Calculated properties

DFT (r2SCAN) gives ZrTi$_{2}$N$_{2}$ (zirconium titanium nitride) (P-3m1) a mean atomic volume of 12.4 Å³ per atom. revTPSS predicts that Ag4Au3 (Immm) has a mean atomic volume of 16.7 Å³ per atom. DFT (r2SCAN) gives Fe3Ag (Pm-3m) a mean atomic volume of 13.4 Å³ per atom. DFT (r2SCAN) gives MgCdZn$_{2}$S$_{4}$ (magnesium cadmium zinc sulfide) (I-4) a mean atomic volume of 21.7 Å³ per atom. DFT (r2SCAN) predicts that AlGeTe$_{3}$ (P-31m) has a mean atomic volume of 31.4 Å³ per atom. vdW-DF3-opt2 predicts that monoclinic NbTe$_{2}$ has a mean atomic volume of 26.0 Å³ per atom. When it is measured, the volume is 26.20 Å³/atom (diffraction). DFT (r2SCAN) gives AgCdGaTe$_{3}$ (silver cadmium gallium telluride) (Cm) a mean atomic volume of 32.3 Å³ per atom. DFT (r2SCAN) predicts that BaCu$_{2}$Ge (barium copper germanide) (R-3m) has a mean atomic volume of 22.0 Å³ per atom.